DFT results

Task: estimate the PBE result for rutile SnO2 (at a pressure of 4.5 GPa).
Answer: conduction-band effective mass 0.19 m₀
Measurements on SnO2 (rutile, P42/mnm) at ambient pressure find an electron mass of 0.24 m_e.

Task: estimate the PBEsol result for monoclinic SnPI [Cm].
Answer: V/N 30.3 Å³ per atom

Q: What does PBE give for orthorhombic SiWO4 [Cmmm]?
A: The formation energy from the elements is -2.16 eV atom⁻¹.

Task: estimate the PBE result for rhombohedral AlBAs2 [R3m] (keeping the AlBP2 lattice).
Answer: mean nearest-neighbor separation 2.106 Å and d_avg (As site to first-shell neighbours) 2.149 Å

Task: estimate the PBE result for cubic PdBe5 [F-43m] ((110) plane strained biaxially by +1%).
Answer: electronic density of states near the Fermi level (within about 0.2 eV) 0.156 states/eV per atom, total energy per atom referenced to zero strain 1.943 meV atom⁻¹ and average in-plane normal stress (+ tensile, − compressive) 3.409 GPa

Q: What does PBEsol give for TaMoIr2 [P4/mmm]?
A: The softest optical mode frequency at q = 0 (negative if unstable) is 100.4 cm^-1.

Task: estimate the MACE-MPA-0 (machine-learned potential) result for HfNbCN [P4/mmm].
Answer: GH 165.9 GPa, Hill-averaged Young's modulus 422.0 GPa, C11 556.5 GPa, C12 249.8 GPa, C13 151.3 GPa and C33 560.8 GPa

Task: estimate the PET-OMAD-S (machine-learned potential) result for orthorhombic ordered SnS0.5Se0.5 [Amm2] (remark: doubtful: it includes the strain energy of another functional's geometry).
Answer: formation energy from the elements -0.45 eV atom⁻¹

Q: What does PET-OMat-S (machine-learned potential) give for monoclinic ordered Hf0.5Ti0.5O2 [C2/m] ((010) plane strained biaxially by +1%)?
A: The total energy per atom referenced to zero strain is 2.638 meV atom⁻¹ and the average in-plane normal stress (+ tensile, − compressive) is 3.181 GPa.

Q: What does rev-vdW-DF2 give for hexagonal SnZnSeTe [P-6m2]?
A: The V/N is 34.1 Å³ per atom.

Task: estimate the PBE result for AgSc2S4 [I4/mmm].
Answer: V/N 21.9 Å³ per atom

Task: estimate the r2SCAN result for Al3NSb2 [P3m1].
Answer: V/N 22.5 Å³ per atom

Q: What does PBE+D3(BJ) give for alpha-CaF2 (uniaxial ε_[110] = +1.5%, ε⊥ = 0)?
A: The theoretical energy gap is 7.14 eV.
Experimentally, unstrained CaF2 (Fm-3m) has a band gap of 12.0 eV (298 K).

Task: estimate the r2SCAN result for orthorhombic TiSnCa2O6 [Pmm2].
Answer: B0 133 GPa

Q: What does r2SCAN give for trigonal MgSiN2 [P3m1]?
A: The theoretical energy gap is 2.16 eV.
As measured, MgSiN2 (wurtzite-type superstructure, orthorhombic, Pna21) has a band gap of 5.6 eV (powder, X-ray absorption and emission spectroscopy).

Q: What does r²SCAN+rVV10 give for monoclinic MoTiS4 [Pm] (keeping the WMoS4 lattice)?
A: The electronic density of states near the Fermi level (within about 0.2 eV) is 0.481 states/eV per atom.

Task: estimate the LDA result for ferroelectric NaNO2 ((100) plane strained biaxially by -2.4%).
Answer: theoretical minimum direct energy gap 2.554 eV
In experiments on unstrained NaNO2 (Imm2), the optical gap is 3.14 eV (single crystal, 298 K, approximate, optical absorption edge).

Task: estimate the r2SCAN result for monoclinic MoTiHf2Si4 [Pm].
Answer: shortest bond length from Mo to its first coordination sphere 2.629 Å and d_max from Mo to its first coordination shell 2.737 Å

Q: What does PBEsol give for hexagonal In4AuNi7 [P-6m2]?
A: The electronic density of states near the Fermi level (within about 0.4 eV) is 0.683 states/eV per atom.

Q: What does PBEsol give for LuNbO4 [P21] (remark: doubtful)?
A: The formation energy from the elements is -3.15 eV atom⁻¹.

Task: estimate the r2SCAN result for orthorhombic AlMo [Cmmm].
Answer: V/N 15.1 Å³ per atom

Task: estimate the LDA result for CdHgSeTe [R3m] (-0.5% uniaxial strain along [0001]).
Answer: total energy per atom referenced to zero strain 0.140 meV atom⁻¹ and uniaxial stress (+ tensile, − compressive) -0.290 GPa

Task: estimate the r2SCAN result for RbSrVO3 [Cmce].
Answer: maximum local spin moment 1.710 Bohr magnetons

Q: What does PBE give for SnSiO4 [Pnc2]?
A: The V/N is 10.1 Å³ per atom.

Q: What does LDA give for Cs4SnS4 [P-43m] (remark: doubtful)?
A: The mh* (harmonic average over directions) is 1.714 m₀.

Task: estimate the PBE result for Pb3HfTi2O9 [P-3m1] (-2% biaxial strain in the (10-10) plane).
Answer: c-axis length 6.928 Å, calculated density 8.919 g/cc, mean nearest-neighbor separation 2.107 Å, shortest bond length from Hf to its first coordination sphere 2.069 Å, d_max from Hf to its first coordination shell 2.078 Å and εzz (z normal to the (10-10) plane) 1.324 %

Q: What does WC give for a sheet of ZrSnSe4?
A: The E_vac − EF is 5.93 eV.

Task: estimate the PBE+U result for monoclinic FeNa3O3 [P21/c].
Answer: a 5.859 Å, length of lattice vector b 12.74 Å, c-axis length 6.229 Å and conventional unit-cell parameter β 121.8 degrees
Experiment gives it a = 5.799, b = 12.659 Å (single crystal, single-crystal X-ray diffraction, on the paper's own axes).

Q: What does r2SCAN give for Ba2Mn2OSe2F2 [I4/mmm] (spins alternating (101) planes)?
A: The maximum local spin moment is 4.366 Bohr magnetons.

Task: estimate the TPSS result for SnGeS2 [Pmn21].
Answer: conduction-band effective mass 0.37 m₀

Task: estimate the LDA result for orthorhombic GaSnGe2 [Pmm2].
Answer: average Fermi velocity 10.80 10⁵ m/s

Q: What does PBEsol give for 2H delafossite AlAgO2?
A: The conduction-band effective mass is 0.50 m₀.